DFT results

| Formula | Symmetry | Case | experiment | Functional | Volume [Å³ per atom] |
|---|---|---|---|---|---|
| orthorhombic Cd$_2$Mg$_2$Cs$_4$As$_3$P | Fmm2, no. 42 | - | - | r2SCAN | 31 |
| monoclinic AlY$_2$ScN$_4$ | P2/m, no. 10 | - | - | MACE-MPA-0 (machine-learned potential) | 12 |
| monoclinic TaVMg$_2$N$_4$ | P2/m, no. 10 | - | - | PBEsol | 10 |
| monoclinic SbNS$_2$F$_6$ | C2/m, no. 12 | at 3 gigapascals | - | rVV10 | 15 |
| tetragonal Cu$_2$BeGeTe$_4$ | I-42m, no. 121 | - | - | r2SCAN+rVV10 | 25 |
| cubic SnPd$_2$Li | Fm-3m, no. 225 | - | volume 15.36 Å³/atom (diffraction) | optB86b-vdW | 16 |
| hexagonal WTi$_2$C$_2$Si | P-6m2, no. 187 | - | - | PBEsol | 12 |
| hexagonal ZnIrNb | P-62m, no. 189 | - | - | r2SCAN | 15 |
| tetragonal B$_4$P$_2$AsSb | P-4m2, no. 115 | -1.5% [001] uniaxial strain | - | PET-MAD-S 1.6 (machine-learned potential) | 13 |
| rhombohedral Ge$_2$GaSbSe$_5$ | R3m, no. 160 | - | - | rVV10 | 25 |
| orthorhombic InCr$_2$B$_2$ | Cmmm, no. 65 | +4.5% [010] uniaxial strain | - | PBEsol | 11 |
| tetragonal NiCuSb | P4/nmm, no. 129 | - | - | PBEsol | 15 |
| hexagonal In$_3$PdCu$_2$Y$_3$ | P-62m, no. 189 | - | - | optB88-vdW | 22 |
| hexagonal SnLaAg | P6$_3$/mmc, no. 194 | - | - | OFR2 | 26 |
| orthorhombic Al$_2$NbTi | Pmn2$_1$, no. 31 | - | - | PET-OMAD-S (machine-learned potential) | 16 |
| tetragonal Pt$_3$TaMg$_2$ | P4/mmm, no. 123 | - | - | HSE06 | 16 |
| orthorhombic Zn$_2$Cd$_2$CaTe$_5$ | Imm2, no. 44 | - | - | r2SCAN | 34 |
| rhombohedral SiGe$_3$ | R3m, no. 160 | - | - | GFN1-xTB (tight binding) | 24 |
| Ta3B4 | Immm | - | volume 10.30 Å³/atom (diffraction) | HSE06 | 10 |
| cubic Au$_3$AsSe$_4$ | P-43m, no. 215 | - | - | PET-MAD-S 1.6 (machine-learned potential) | 22 |
| cubic AlNiMoW | F-43m, no. 216 | - | - | MACE-MPA-0 (machine-learned potential) | 14 |
| hexagonal Ga$_2$Cr | P6/mmm, no. 191 | - | - | PBEsol | 14 |
| cubic Ga$_4$Ni$_4$Nb$_3$Ta | P-43m, no. 215 | - | - | HSE06 | 15 |
| trigonal VTi$_5$C$_3$N$_3$ | P3m1, no. 156 | - | - | PET-MAD-S 1.6 (machine-learned potential) | 10 |
| tetragonal CuRh$_2$Nb | P4/mmm, no. 123 | - | - | PBEsol | 14 |
| rhombohedral Al$_3$InPSb$_3$ | R3m, no. 160 | - | - | LDA | 27 |
| orthorhombic PdV | Pmma, no. 51 | +0.75% [100] uniaxial strain | - | optPBE-vdW | 14 |
| tetragonal ZnCo$_2$Y$_3$ | P4/mmm, no. 123 | - | - | HSE06 | 22 |
| hexagonal TiS | P6$_3$/mmc, no. 194 | (10-10) biaxial strain, ε = -0.8% | unstrained TiS (P63/mmc): volume 15.18 Å³/atom (diffraction) | HSE06 | 14 |
| tetragonal Mo$_2$NbTa$_3$ | P4/mmm, no. 123 | - | - | PBEsol | 17 |
| trigonal Ru$_2$SrO$_6$ | P-31m, no. 162 | - | - | PET-OMAD-S (machine-learned potential) | 13 |
| monoclinic MoVSi$_3$Ge | Cm, no. 8 | (100) biaxial strain, ε = +4.5% | - | LDA | 14 |